DFT results

Neutral V_H in fluorite-type niobium dihydride (space group Fm-3m) (24-atom supercell) was studied in DFT-LDA, where its density of states within about 0.4 eV of the Fermi level equals 0.357 states/eV per atom.

Tl2KCsF6 (space group F-43m) was studied in DFT (PBE), where its density equals 5.136 g/cm³, its mean distance to the nearest neighbour equals 2.489 Å, its lattice constant a equals 9.650 Å, its mean distance from Cs to its 12 nearest neighbours equals 3.418 Å and its mean distance from K to its 12 nearest neighbours equals 3.418 Å.

A nanosheet of tungsten dioxide (space group R3m) (2 monolayers) was studied in DFT (PBE), where its ionization energy equals 6.54 eV.

the MoW4 (010) surface (space group Fmmm) (4.5 Å slab) was studied in DFT (PBE), where its work function equals 4.56 eV.

Within DFT (PBEsol), the (001) surface of ZrGeO4 (space group I41/a) (7.9 Å film) is found to have a surface energy of 1.09 J/m².

Neutral V_W (site 1 of 2) in MoWN2 (space group P3m1) (32-atom supercell) was studied in DFT-LDA, where its density of states within about 0.4 eV of the Fermi level equals 0.350 states/eV per atom.

Within DFT (PBEsol), the antifluorite lithium telluride (111) surface (11.3 Å slab) is found to have an ionization energy of 4.54 eV.

Within DFT (PBEsol), a neutral P vacancy (site 1 of 4) in Ga3P2As (space group P1) (24-atom cell) is found to have a mean outward shift of the defect site's first shell of neighbours of -0.163 Å and a largest shift of a host atom of 0.601 Å.

Within SevenNet-l3i5 (machine-learned potential), sodium metaborate (space group P21/c) is found to have a bulk modulus of 38 GPa.

Fe substituting for Co (site 1 of 4) in TaNb3Co8 (space group R3m) (12.5% Fe) was studied in DFT (PBEsol), where its density of states within about 0.4 eV of the Fermi level equals 1.464 states/eV per atom, its spin polarisation near the Fermi level equals -5.65 %, its net spin moment of the cell equals 2.147 μB and its largest spin moment on one atom equals 1.096 μB.

Ni_Mn in manganese antimonide (space group P63/mmc) (1 out of 16) was studied in DFT (PBEsol), where its lattice constant a equals 3.980 Å, its lattice constant c equals 5.396 Å, its mean distance from the doped site to its 8 nearest neighbours equals 2.635 Å and its change in volume per atom equals -1.709 %.

Within DFT (PBEsol), a neutral Zr vacancy (4-fold site) in HfZr2TiO8 (space group I-4) (24-atom cell, from the pure elements) (remark: doubtful: it includes the strain energy of another functional's geometry) is found to have a formation energy of 16.31 eV.

BeGeAs2 (space group R3m) was studied in DFT (PBE), where its volume equals 20.4 Å³ per atom.

NiPt3Si4 (space group Pm) was studied in r2SCAN meta-GGA, where its density of states within about 0.4 eV of the Fermi level equals 0.259 states/eV per atom.

Ga6PN5 (space group P31m) was studied in PET-OMat-S (machine-learned potential), where its volume equals 13.0 Å³ per atom.

Within HSE06 hybrid DFT, TiSiCO6 (space group P2) is found to have a calculated band gap of 5.44 eV.

VTaNbC3 (space group P3m1) was studied in optB88-vdW, where its density of states within about 0.4 eV of the Fermi level equals 0.448 states/eV per atom.

A sheet of Janus SnSSe (space group P3m1) (4 layers) was studied in PBE+D3 (remark: doubtful), where its electron affinity equals 5.89 eV.

Within PW91, the NbTaC2 (11-20) surface (space group P-6m2) (9.1 Å slab) (remark: doubtful: it includes the strain energy of another functional's geometry) is found to have a surface energy of 2.47 J/m².

Within r2SCAN+rVV10, neutral V_S (next to 3 W) in SnWS2Se2 (space group P3m1) (24-atom supercell) is found to have a density of states within about 0.4 eV of the Fermi level of 0.296 states/eV per atom.

BaGe5 (space group Imma) was studied in SevenNet-0 (machine-learned potential), where its volume equals 24.3 Å³ per atom. As measured, BaGe5 (Imma) has a volume of 23.24 Å³/atom (293 K, diffraction).

MoTi3Si4 (space group Pm) was studied in RPBE (remark: doubtful: it includes the strain energy of another functional's geometry), where its formation energy equals -0.58 eV per atom.

Neutral Sc_i in ZrSc2SrO6 (space group Pmc21) (40-atom supercell) was studied in DFT (PBEsol), where its calculated widest gap near the Fermi level equals 3.282 eV and its calculated gap between filled and empty levels equals 0.166 eV.

InGa6As2Sb5 (space group R3m) was studied in DFT (PBEsol), where its lattice constant a equals 4.277 Å and its lattice constant c equals 73.42 Å.

the zirconium titanate (100) surface (space group I-4m2) (3.9 Å slab) was studied in HSE06 hybrid DFT, where its ionization energy equals 8.22 eV.

CdSb (space group Pbca) was studied in DFT (PBEsol), where its lattice constant a equals 6.443 Å, its lattice constant b equals 8.258 Å, its lattice constant c equals 8.547 Å, its density equals 6.841 g/cm³, its mean distance to the nearest neighbour equals 2.800 Å and its shortest distance between two atoms equals 2.800 Å. Measurements on it find a = 6.47 Å (300 K, on the paper's own axes) and a density of 6.92 g/cm³ (orthorhombic).

Within MACE-MPA-0+D3(BJ) (machine-learned potential), neutral V_Ca in calcium chloride (space group Fm-3m) (24-atom simulation cell, Cl-rich chemical potentials) is found to have a formation energy of 0.81 eV.

Within r2SCAN meta-GGA, B substituting for Ge in Th2SiGeO8 (space group I-4m2) (1 in 4) is found to have a substitution energy of 0.93 eV.

Within DFT-LDA, the Sn2GePb (11-20) surface (space group P3m1) (9.2 Å slab) is found to have a density of states within about 0.2 eV of the Fermi level of 0.371 states/eV per atom.

Within DFT (PBEsol), Ga_Si (site 7 of 8) in Si4GeC (space group Pm) (1 out of 24) (remark: doubtful) is found to have a substitution energy of -0.25 eV.

Within DFT (PBEsol), the Ti9Se2 (010) surface (space group Pbam) (23.0 Å slab) is found to have a density of states within about 0.2 eV of the Fermi level of 1.229 states/eV per atom.

Within DFT (PBE), CoRhAs (space group Pnma) is found to have a magnetic moment of 0.12 μB per atom.